Calculated properties

WAl12 (Im-3) by PBEsol → cell length a 7.540 angstrom; vs measured: a = 7.58 Å (powder diffraction)
ZnSe (zinc monoselenide) (P4/nmm) by MACE-MPA-0+D3(BJ) (machine-learned potential) → incompressibility 27 GPa; vs measured: ZnSe (F-43m): bulk modulus = 61.8 GPa
TiO2 (titanium(IV) oxide) (P6222), (11-20) face, 6.7 Å film by r²SCAN → mean nearest-neighbour distance 1.810 angstrom, geometric slab thickness excluding atomic radii 4.418 angstrom, shortest interatomic distance 1.802 angstrom
RuCo3Ni2 (Pmmm), (110) surface, 4.1 Å film by PBEsol → magnetic moment 1.01 μ_B/atom
SrNi2Ge2(100) (I4/mmm), 4.2 Å film by PBE → WF 3.64 eV
CSi2(110) (Imma), 11.3 Å film by PBEsol → E_surf 1.44 J/m²
Ca2Pd3Ge (R-3m), neutral germanium monovacancy (V(Ge)), 24-atom cell by PBEsol → density of states within about 0.4 eV of the Fermi energy 0.383 states/eV per atom
NiAuCu2In2(11-20) (P3m1), 8.8 Å film by PBEsol → E_surf 0.97 J/m²
ordered Zr0.5Ti0.5S2 (P21/m), neutral sulfur monovacancy (V(S)) (next to 1 Ti and 2 Zr), 24-atom cell, from the pure elements by PBEsol → defect formation energy 2.26 eV
ordered Sc0.5Al0.5N, (11-20)-oriented film, about 9 Å thick ({110} on the underlying cubic axes) by PBEsol → ionization potential 3.83 eV
L10 NiZn(110) (P4/mmm), 7.7 Å film by LDA → WF 4.77 eV
Mg2SSe (P4/mmm), (110) surface, 8.0 Å film by r2SCAN+rVV10 → ionization potential 5.76 eV
ordered Mg0.5Zn0.5O(100) (Pmn21), 8.2 Å film by HSE06@PBE → conduction band minimum below the vacuum level 3.28 eV
rock-salt vanadium(IV) carbide (Fm-3m) by r²SCAN → cell length a 4.148 angstrom; vs measured: a = 4.182 Å (293 K)
Ca2Cu6P5 (Fmmm), cadmium atom occupying a calcium lattice site (Cd(Ca)), 1 in 4 by PET-OMat-S (machine-learned potential) → substitutional energy 3.28 eV
Si3C(11-20) (R3m), 6.6 Å film by LDA → WF 4.95 eV
Sn3PtSe8 (P2/m), neutral Li interstitial, 24-atom cell, from the pure elements by LDA (remark: doubtful: it includes the strain energy of another functional's geometry) → defect formation energy -1.66 eV
In5N2As3 (Cm) by LDA → density of states within about 0.4 eV of the Fermi energy 0.158 states/eV per atom
Ni6PGa2 (P-62m) by PBEsol → computed electronic band gap 0.00 eV
Zn6S2Se3Te (Pm) by r²SCAN → harmonic average of the effective mass of holes over crystal directions 0.324 m₀
In4SbP3 (P-43m), S substituting for P, 1 in 12 by PBEsol → substitutional energy -0.14 eV
MgIr2Si(110) (Fm-3m), 4.2 Å film by optB88-vdW → computed electronic band gap 0.00 eV
LiF (lithium fluoride), (110) face, 10.1 Å film by HSE06@PBE → ionization potential 8.95 eV; vs measured: LiF (Fm-3m): ionisation energy = 12 eV (approximate value, top of F 2p valence band)
Ti2NbN3(110) (I4/mmm), 8.6 Å film by PBEsol → E_surf 1.42 J/m²